DFT results

Task: estimate the DFT-HSE06 result for Gd₃InO₆ (space group Ia3̄).
Answer: calculated energy gap 3.64 eV

Q: What does DD-RSH-CAM with spin-orbit coupling give for Cu₂CdSiSe₄ (space group I4̄2m)?
A: The calculated energy gap is 1.93 eV.

Task: estimate the DFT-HSE06 result for Bi₂TeO₆ (space group Cmce).
Answer: calculated energy gap 2.84 eV

Q: What does DFT-r2SCAN give for Y₅Cu₂Bi (space group I4/mcm)?
A: The calculated energy gap is 0.00 eV.

Q: What does DD-r2SCANH give for rutile magnesium fluoride (space group P4₂/mnm)?
A: The calculated energy gap is 13.74 eV.
When MgF2 (P42/mnm) is measured, the band gap is 12.4 eV (reflectance).

Q: What does DFT-HSE06 give for YHfCoAs₂ (space group P6₃mc)?
A: The calculated energy gap is 0.27 eV.

Q: What does DFT-HSE06 give for Sr₂Ge₃O₈ (space group C2/m)?
A: The calculated energy gap is 4.70 eV.

Q: What does evGW0 give for tetragonal Sr₂ZnMoO₆?
A: The calculated energy gap is 4.29 eV.
Experiment gives it a band gap of 2.7 eV (powder, diffuse reflectance).